Simulation summary

* tetragonal InGaN$_{2}$ (P$\bar{4}$m2, #115): PET-MAD-S 1.6+D3(BJ) (machine-learned potential) lattice thermal conductivity at 300 K, averaged over x, y and z 95.97 W/(m·K), κ$_{L}$ perpendicular to c at 300 K 106.6 W/(m·K), c-axis phonon thermal conductivity κ$_{ph}$ at T = 300 K 74.75 W/(m·K), κ$_{l}$,avg (300 K, no isotope scattering) 102.4 W/(m·K)
* Mg2SiTe4 (I-42m): HLE16 (remark: doubtful) m$_{h}$* (harmonic average over directions) 1.533 mₑ
* trigonal SnGePb$_{6}$ (P3m1, #156): GGA-PBEsol atomic volume 37.9 Å³ per atom
* tetragonal ScZrIn$_{6}$ (P4/mmm, #123): r²SCAN density of states within about 0.2 eV of the Fermi energy 0.374 states/eV per atom
* SnSi3 (P-3m1), at 4.5 GPa: TASK calculated band gap 0.29 eV
* rhombohedral Pt$_{3}$Si$_{2}$ (R$\bar{3}$m, #166): HSE (remark: without LO-TO splitting) highest Γ-point phonon frequency 453 1/cm
* β-cristobalite SiO$_{2}$ (I$\bar{4}$2d, #122), uniaxial strain ε = -1% along [110]: r²SCAN (remark: without LO-TO splitting) highest Γ-point phonon frequency 1134 1/cm [measured: unstrained SiO2 (P42/mnm): highest zone-centre phonon 966.2 cm⁻¹ (Raman)]
* rhombohedral VPbO$_{2}$ (R$\bar{3}$m, #166): optB88-vdW magnetic moment 0.45 μ_B/atom
* trigonal Hf$_{2}$SnS$_{2}$Se$_{4}$ (P3m1, #156), uniaxial strain ε = +1% along [11$\bar{2}$0]: r2SCAN+D3(BJ) atomic volume 24.7 Å³ per atom
* rhombohedral Mg$_{2}$Co$_{3}$Ga (R$\bar{3}$m, #166), (0001) in-plane biaxial strain of +2%, no out-of-plane cell relaxation: HSE (remark: doubtful) energy difference ΔE with respect to the unstrained lattice 8.662 meV atom⁻¹, average of the two in-plane principal stresses (tension taken as positive) 4.328 GPa
* orthorhombic Ca$_{6}$PtAg (Amm2, #38): DFT-LDA (remark: doubtful: it includes the strain energy of another functional's geometry) formation energy -0.37 eV/atom
* monoclinic InGa$_{3}$O$_{6}$ (Cm, #8): HSE calculated density 6.107 g/cc, ⟨d$_{NN}$⟩ 1.882 Å, a-axis lattice constant 12.61 Å, lattice constant b 3.132 Å, unit cell dimension c 5.934 Å, conventional-cell β 103.0 degrees
* rhombohedral Co$_{3}$IrSb$_{4}$TeSe$_{3}$ (R3, #146): vdW-DF calculated band gap 0.42 eV
* trigonal Sn$_{2}$SiC (P3m1, #156), uniaxial strain ε = +1% along [0001]: DFT-LDA density of states within about 0.2 eV of the Fermi energy 0.199 states/eV per atom, average v$_{F}$ 3.695 10⁵ m/s
* C (Fd-3m), +1.2% biaxial strain in the (110) plane: DFT-LDA energy difference ΔE with respect to the unstrained lattice 5.934 meV atom⁻¹, average of the two in-plane principal stresses (tension taken as positive) 14.87 GPa
* tetragonal CaCuTeF (P4/nmm, #129): r²SCAN calculated E$_{g}$ (direct) 2.254 eV